* CuAu-ordered CuAlS2: r2SCAN volume 18.3 Å³ per atom [expt.: CuAlS2 (I-42d): volume 18.38 Å³/atom (diffraction)]
* Nb4VRh5 in #123, ε_biax = +1.5% in the (001) plane: PBEsol volume 15.2 Å³ per atom
* full-Heusler Co2FeIn: PBEsol volume 12.7 Å³ per atom [expt.: volume 11.67 Å³/atom (diffraction)]
* InCu2Sb in #123: PBEsol volume 19.1 Å³ per atom
* Nb4Ga3 in #191: r2SCAN volume 16.4 Å³ per atom
* Hg6S2Se3Te in Pm: r2SCAN volume 29.4 Å³ per atom
* ordered Ta1.5Nb0.5Ru in #1: MACE-MPA-0 (machine-learned potential) volume 16.6 Å³ per atom
* Hf2TiVO8 in #25, at a pressure of 3 GPa: SevenNet-l3i5 (machine-learned potential) volume 12.7 Å³ per atom
* Fe2Ni9As in P4/mmm, at 2.5 GPa: optPBE-vdW volume 11.3 Å³ per atom
* Zr2TiCrN4 in #74: SevenNet-l3i5 (machine-learned potential) volume 10.8 Å³ per atom
* Nb2MoAl12 in #8, under uniaxial strain of +0.5% in the [010] direction: r2SCAN volume 16.5 Å³ per atom
* K4ZnAsP in #160: r2SCAN volume 35.3 Å³ per atom
* CuPd6Sb2 in #189: SG4 volume 15.7 Å³ per atom
* Sn4ZnSe2Te3 in R3m: r2SCAN volume 30.2 Å³ per atom
* SbP3 in #146: LDA volume 21.0 Å³ per atom
* SrCuO6I in #163: PBEsol volume 13.6 Å³ per atom
* BeZnSe2 in Cm, +1.6% uniaxial strain along [010]: PET-OMat-S (machine-learned potential) volume 20.5 Å³ per atom
* ZnRhTe in #216: WC volume 19.0 Å³ per atom
* B2 ScAs: PET-OMat-S (machine-learned potential) volume 19.6 Å³ per atom [expt.: ScAs (Fm-3m): volume 20.39 Å³/atom (diffraction)]
* post-perovskite MgGeO3 in Cmcm: r2SCAN volume 9.1 Å³ per atom [expt.: MgGeO3 (C2/c): volume 10.88 Å³/atom (293 K, diffraction)]
* Sb2Te3 in #11: r²SCAN+D3(BJ) volume 34.7 Å³ per atom [expt.: Sb2Te3 (R-3m): volume 31.24 Å³/atom (diffraction)]
* Cs3InF4 in R3m: HSE06 volume 27.4 Å³ per atom
* ordered Zn3Ga0.5Al0.5 in #65, Cmmm-type ordering: PBEsol volume 14.9 Å³ per atom
* LiMgSc8Cd2Zn4 in #10: r2SCAN volume 20.2 Å³ per atom